According to r²SCAN, TaVO₄ (space group Cmmm) has a density of states within about 0.2 eV of the Fermi level of 0.330 states/eV per atom, a spin polarisation near the Fermi level of 99.76 % and a largest spin moment on one atom of 1.832 μB.
At the r²SCAN level, W₃Ge₂Si₄ (space group Fmm2) (remark: doubtful) shows a density of states within about 0.2 eV of the Fermi level of 0.086 states/eV per atom.
At the PW91 level, HgPtAs2 (space group R3m) shows a density of states within about 0.2 eV of the Fermi level of 0.544 states/eV per atom and a mean Fermi velocity of 5.968 10⁵ m/s.
According to LDA, Pb₂Pt (space group P3̄m1) has a density of states within about 0.2 eV of the Fermi level of 0.460 states/eV per atom, a mean Fermi velocity of 9.614 10⁵ m/s, a shear modulus (Hill average) of 15.22 GPa, a Young's modulus (Hill average) of 42.20 GPa, an elastic constant C11 of 77.35 GPa and an elastic constant C12 of 45.94 GPa.
According to PBEsol, face-centered cubic Ir has a density of states within about 0.2 eV of the Fermi level of 0.895 states/eV per atom, a mean Fermi velocity of 8.080 10⁵ m/s, a shear modulus (Hill average) of 243.7 GPa, a Young's modulus (Hill average) of 604.5 GPa, an elastic constant C11 of 643.0 GPa and an elastic constant C12 of 260.2 GPa. Experiment gives it a shear modulus of 209 GPa (fcc), a Young's modulus of 524 GPa (fcc), a C11 of 580 GPa (fcc, 298 K) and a C12 of 242 GPa (single crystal, 300 K).
According to r²SCAN, CuCoTi₂ (space group P4/mmm) (-2% uniaxial strain along [100]) has a density of states within about 0.2 eV of the Fermi level of 1.071 states/eV per atom, a mean Fermi velocity of 2.753 10⁵ m/s, an energy relative to the unstrained cell of 2.717 meV/atom and a uniaxial stress, positive in tension of -2.945 GPa.
At the r²SCAN+D3(BJ) level, HfWS₃Te (space group P3m1) (at 2 GPa) shows a density of states within about 0.2 eV of the Fermi level of 0.377 states/eV per atom.
According to r²SCAN, Co₇Mn (space group P4/mmm) has a density of states within about 0.2 eV of the Fermi level of 0.686 states/eV per atom, a spin polarisation near the Fermi level of -52.63 % and a largest spin moment on one atom of 3.027 μB.
At the PW91 level, Cd₃Pd (space group Pm3̄m) (+1.5% uniaxial strain along [001]) shows a density of states within about 0.2 eV of the Fermi level of 0.320 states/eV per atom, a mean Fermi velocity of 11.70 10⁵ m/s, an energy relative to the unstrained cell of 0.429 meV/atom and a uniaxial stress, positive in tension of 0.416 GPa.
According to rSCAN, Al₂Ga₂N₃Sb (space group Pm) has a density of states within about 0.2 eV of the Fermi level of 0.089 states/eV per atom.
According to PW91+SOC, a two-dimensional structure of ReMoS₄ (+1.6% biaxial strain in its plane) has a density of states within about 0.2 eV of the Fermi level of 0.591 states/eV per atom.
At the LDA level, Co₂CaAs₂ (space group I4/mmm) shows a density of states within about 0.2 eV of the Fermi level of 0.651 states/eV per atom, a spin polarisation near the Fermi level of 4.34 % and a largest spin moment on one atom of 0.593 μB. When it is measured, the ordered moment is 0.37 μB (for Co, 10 K, saturation magnetisation).